Computed values

formula	symmetry	system	experiment	functional	remark	result
wurtzite GaN	P63mc	-	thermal conductivity 2 W/(cm K) (wurtzite), thermal conductivity 2 W/(cm K) (single crystal, 1e+18 carriers per cm³, in the basal plane, 298 K, n-type, laser flash), thermal conductivity 200 W/(m K) (along c)	PET-OMAD-S (machine-learned potential)	-	isotropic average of the lattice thermal conductivity tensor at 300 K 205.1 W m⁻¹ K⁻¹; lattice thermal conductivity κ⊥ (normal to c) at 300 K 207.8 W m⁻¹ K⁻¹; lattice thermal conductivity κL along c at 300 K 199.5 W m⁻¹ K⁻¹; directionally averaged lattice thermal conductivity at 300 K without isotope scattering 270.0 W m⁻¹ K⁻¹
CdAs2	I4122	-	-	PET-OMat-S (machine-learned potential)	-	isotropic average of the lattice thermal conductivity tensor at 300 K 2.036 W m⁻¹ K⁻¹; lattice thermal conductivity κ⊥ (normal to c) at 300 K 1.503 W m⁻¹ K⁻¹; lattice thermal conductivity κL along c at 300 K 3.103 W m⁻¹ K⁻¹; directionally averaged lattice thermal conductivity at 300 K without isotope scattering 2.046 W m⁻¹ K⁻¹
Ruddlesden-Popper barium orthostannate	-	P = 3 GPa	-	PET-MAD-S 1.6 (machine-learned potential)	-	isotropic average of the lattice thermal conductivity tensor at 300 K 7.474 W m⁻¹ K⁻¹; lattice thermal conductivity κ⊥ (normal to c) at 300 K 8.208 W m⁻¹ K⁻¹; lattice thermal conductivity κL along c at 300 K 6.006 W m⁻¹ K⁻¹; directionally averaged lattice thermal conductivity at 300 K without isotope scattering 7.530 W m⁻¹ K⁻¹
B1 strontium sulfide	-	-	-	DFT-PBEsol	-	isotropic average of the lattice thermal conductivity tensor at 300 K 12.55 W m⁻¹ K⁻¹; directionally averaged lattice thermal conductivity at 300 K without isotope scattering 12.65 W m⁻¹ K⁻¹
parascandolaite (potassium magnesium fluoride)	-	P = 3 GPa	KMgF3 (Pm-3m) at ambient pressure: thermal conductivity 10 W/(m K) (295 K)	PET-OMat-S (machine-learned potential)	-	isotropic average of the lattice thermal conductivity tensor at 300 K 7.165 W m⁻¹ K⁻¹; directionally averaged lattice thermal conductivity at 300 K without isotope scattering 7.224 W m⁻¹ K⁻¹
Li2O	Fm-3m	+2% biaxial strain in the (001) plane	-	DFT-PBEsol	doubtful	isotropic average of the lattice thermal conductivity tensor at 300 K 14.35 W m⁻¹ K⁻¹; lattice thermal conductivity κ⊥ (normal to c) at 300 K 14.60 W m⁻¹ K⁻¹; lattice thermal conductivity κL along c at 300 K 13.84 W m⁻¹ K⁻¹; directionally averaged lattice thermal conductivity at 300 K without isotope scattering 14.65 W m⁻¹ K⁻¹
Ga2AlN3	Imm2	-	-	PET-OMat-S (machine-learned potential)	-	isotropic average of the lattice thermal conductivity tensor at 300 K 103.0 W m⁻¹ K⁻¹; directionally averaged lattice thermal conductivity at 300 K without isotope scattering 110.1 W m⁻¹ K⁻¹
cubic BAs	F-43m	-	thermal conductivity 1160 W/(m K) (zincblende, single crystal, 298 K, natural boron, highest of many spots, time-domain thermoreflectance)	DFT-PBEsol	-	isotropic average of the lattice thermal conductivity tensor at 300 K 1222 W m⁻¹ K⁻¹; directionally averaged lattice thermal conductivity at 300 K without isotope scattering 1405 W m⁻¹ K⁻¹
cubic ordered Al0.25Ga0.75P	P-43m, no. 215	-	-	DFT-PBEsol	-	isotropic average of the lattice thermal conductivity tensor at 300 K 54.91 W m⁻¹ K⁻¹; directionally averaged lattice thermal conductivity at 300 K without isotope scattering 56.94 W m⁻¹ K⁻¹
w-boron nitride	P63mc, no. 186	-	BN (P63/mmc): thermal conductivity 4.8 W/(m K) (along c, 295 K, time-domain thermoreflectance); BN (phase not stated): thermal conductivity 60 W/(m K) (ceramic, 298 to 373 K), thermal conductivity 390 W/(m K) (polycrystal, in the basal plane, 300 K, pyrolytic, 4.4% porosity)	PET-OMat-S (machine-learned potential)	-	isotropic average of the lattice thermal conductivity tensor at 300 K 631.1 W m⁻¹ K⁻¹; lattice thermal conductivity κ⊥ (normal to c) at 300 K 651.6 W m⁻¹ K⁻¹; lattice thermal conductivity κL along c at 300 K 590.2 W m⁻¹ K⁻¹; directionally averaged lattice thermal conductivity at 300 K without isotope scattering 1179 W m⁻¹ K⁻¹
rock-salt calcium selenide	Fm-3m, no. 225	P = 4 GPa	-	DFT-PBEsol	-	isotropic average of the lattice thermal conductivity tensor at 300 K 22.62 W m⁻¹ K⁻¹; directionally averaged lattice thermal conductivity at 300 K without isotope scattering 24.84 W m⁻¹ K⁻¹
tetragonal Ga3P2Sb	I-4m2, no. 119	-	-	PET-OMat-S (machine-learned potential)	-	isotropic average of the lattice thermal conductivity tensor at 300 K 19.41 W m⁻¹ K⁻¹; lattice thermal conductivity κ⊥ (normal to c) at 300 K 22.53 W m⁻¹ K⁻¹; directionally averaged lattice thermal conductivity at 300 K without isotope scattering 20.01 W m⁻¹ K⁻¹
bulk Janus 2H-MoSSe	-	-	-	PET-MAD-S 1.6+D3(BJ) (machine-learned potential)	-	isotropic average of the lattice thermal conductivity tensor at 300 K 36.81 W m⁻¹ K⁻¹; lattice thermal conductivity κ⊥ (normal to c) at 300 K 54.39 W m⁻¹ K⁻¹; lattice thermal conductivity κL along c at 300 K 1.641 W m⁻¹ K⁻¹; directionally averaged lattice thermal conductivity at 300 K without isotope scattering 40.56 W m⁻¹ K⁻¹
zinc-blende Si0.5Ge0.5	-	P = 1.5 GPa	-	DFT-PBEsol	-	isotropic average of the lattice thermal conductivity tensor at 300 K 105.3 W m⁻¹ K⁻¹; directionally averaged lattice thermal conductivity at 300 K without isotope scattering 142.2 W m⁻¹ K⁻¹
zinc-blende GaP	F-43m	-	thermal conductivity 75.2 W/(m K) (300 K)	DFT-PBEsol	-	isotropic average of the lattice thermal conductivity tensor at 300 K 102.1 W m⁻¹ K⁻¹; directionally averaged lattice thermal conductivity at 300 K without isotope scattering 114.2 W m⁻¹ K⁻¹
löllingite (iron diarsenide)	-	uniaxial strain ε = +1.5% along [100]	-	PET-MAD-S 1.6 (machine-learned potential)	-	isotropic average of the lattice thermal conductivity tensor at 300 K 34.37 W m⁻¹ K⁻¹; directionally averaged lattice thermal conductivity at 300 K without isotope scattering 34.64 W m⁻¹ K⁻¹
marcasite iron disulfide	-	-	FeS2 (Pa-3): thermal conductivity 47.8 W/(m K) (single crystal, 295 K)	DFT-PBEsol	-	isotropic average of the lattice thermal conductivity tensor at 300 K 67.67 W m⁻¹ K⁻¹; directionally averaged lattice thermal conductivity at 300 K without isotope scattering 73.56 W m⁻¹ K⁻¹
rhombohedral InN2Y	R-3m, no. 166	-	-	PET-OMat-S+D3(BJ) (machine-learned potential)	doubtful	isotropic average of the lattice thermal conductivity tensor at 300 K 7.390 W m⁻¹ K⁻¹; lattice thermal conductivity κ⊥ (normal to c) at 300 K 7.940 W m⁻¹ K⁻¹; lattice thermal conductivity κL along c at 300 K 6.292 W m⁻¹ K⁻¹; directionally averaged lattice thermal conductivity at 300 K without isotope scattering 7.393 W m⁻¹ K⁻¹
CuAu-ordered Ga0.5Al0.5As	-	(110)-plane biaxial strain: -1.2%	unstrained Ga0.5Al0.5As (alloy, F-43m): thermal conductivity 11 W/(m K) (alloy)	PET-MAD-S 1.6 (machine-learned potential)	-	isotropic average of the lattice thermal conductivity tensor at 300 K 42.27 W m⁻¹ K⁻¹; lattice thermal conductivity κ⊥ (normal to c) at 300 K 44.00 W m⁻¹ K⁻¹; lattice thermal conductivity κL along c at 300 K 38.82 W m⁻¹ K⁻¹; directionally averaged lattice thermal conductivity at 300 K without isotope scattering 43.03 W m⁻¹ K⁻¹
zinc-blende boron phosphide	F-43m, no. 216	-	thermal conductivity 4.6 W/(cm K) (zincblende)	PET-OMAD-S+D3(BJ) (machine-learned potential)	-	isotropic average of the lattice thermal conductivity tensor at 300 K 475.9 W m⁻¹ K⁻¹; directionally averaged lattice thermal conductivity at 300 K without isotope scattering 529.9 W m⁻¹ K⁻¹
rhombohedral AlBP2	R3m, no. 160	uniaxial strain ε = +1% along [11-20]	-	PET-OMat-S (machine-learned potential)	-	isotropic average of the lattice thermal conductivity tensor at 300 K 54.30 W m⁻¹ K⁻¹; lattice thermal conductivity κ⊥ (normal to c) at 300 K 51.48 W m⁻¹ K⁻¹; lattice thermal conductivity κL along c at 300 K 59.95 W m⁻¹ K⁻¹; directionally averaged lattice thermal conductivity at 300 K without isotope scattering 54.94 W m⁻¹ K⁻¹
3C-SiC	F-43m	-	thermal conductivity 5 W/(cm K) (β (cubic, 3C))	PET-MAD-S 1.6+D3(BJ) (machine-learned potential)	-	isotropic average of the lattice thermal conductivity tensor at 300 K 490.8 W m⁻¹ K⁻¹; directionally averaged lattice thermal conductivity at 300 K without isotope scattering 560.8 W m⁻¹ K⁻¹
tetragonal ordered In0.5Al0.5Sb	P-4m2, no. 115	(001)-plane biaxial strain: -1.5%	-	PET-OMAD-S (machine-learned potential)	-	isotropic average of the lattice thermal conductivity tensor at 300 K 12.05 W m⁻¹ K⁻¹; lattice thermal conductivity κ⊥ (normal to c) at 300 K 12.54 W m⁻¹ K⁻¹; lattice thermal conductivity κL along c at 300 K 11.08 W m⁻¹ K⁻¹; directionally averaged lattice thermal conductivity at 300 K without isotope scattering 12.12 W m⁻¹ K⁻¹
tetragonal AlIn2N3	I-4m2, no. 119	-	-	PET-OMat-S (machine-learned potential)	-	isotropic average of the lattice thermal conductivity tensor at 300 K 65.56 W m⁻¹ K⁻¹; lattice thermal conductivity κ⊥ (normal to c) at 300 K 75.24 W m⁻¹ K⁻¹; directionally averaged lattice thermal conductivity at 300 K without isotope scattering 66.09 W m⁻¹ K⁻¹